DFT results

1T-CrTe$_2$, two-dimensional structure, 4 layers thick / rev-vdW-DF2 / magnetic moment 0.81 Bohr magnetons per atom
Fe$_3$Si(111) in Pm$\bar{3}$m, 6.2 Å thin film / DFT-PBE / magnetic moment 1.63 Bohr magnetons per atom
CuRbBr$_3$(010) in Pbcn, 6.1 Å thin film / DFT (LDA) (remark: not the ground state) / magnetic moment 0.00 Bohr magnetons per atom
FeNi(100) in C2/m, 16.5 Å thin film / DFT-PBE / magnetic moment 1.66 Bohr magnetons per atom
2H-VS$_2$ in P6$_3$/mmc, two-dimensional structure, 1-layer slab / PBE+D3(BJ) / magnetic moment 0.32 Bohr magnetons per atom
Sr2CrReO6 in Fm-3m / SCAN (remark: doubtful) / magnetic moment 0.10 Bohr magnetons per atom [experiment: Sr2CrReO6 (Fm-3m): saturation moment per atom = 0.129 μB (film, magnetometry)]
GaV$_4$S$_8$(001) in F$\bar{4}$3m, 9.6 Å thin film / DFT (LDA) / magnetic moment 0.13 Bohr magnetons per atom
Co(001) in Fm$\bar{3}$m, 3.5 Å thin film / vdW-DF-cx / magnetic moment 1.77 Bohr magnetons per atom
B2 FeCo(110), 11.9 Å thin film / DFT-PBEsol / magnetic moment 2.25 Bohr magnetons per atom
CrCoSi$_2$(100) in P2$_1$, 4.6 Å thin film / DFT-PBE / magnetic moment 0.77 Bohr magnetons per atom
FeCoB in Ima2, (010) surface, 10.0 Å film / DFT-PBEsol / magnetic moment 1.03 Bohr magnetons per atom
PdNi in R-3m, (10-11) surface, 4.6 Å film / DFT-PBE / magnetic moment 0.53 Bohr magnetons per atom
Fe3Ag in Pm-3m / DFT (LDA) / magnetic moment 1.88 Bohr magnetons per atom
CoAl, (110) film, about 8 Å thick, with Fe for the outermost Al / RPBE / magnetic moment 1.16 Bohr magnetons per atom
zircon-type VGdO$_4$(110), 7.7 Å thin film / LAK / magnetic moment 1.17 Bohr magnetons per atom
CuZnO2, (110) film, about 8 Å thick ({110} on the underlying tetragonal axes), with Pb for the outermost Cu / DFT-PBEsol / magnetic moment 0.12 Bohr magnetons per atom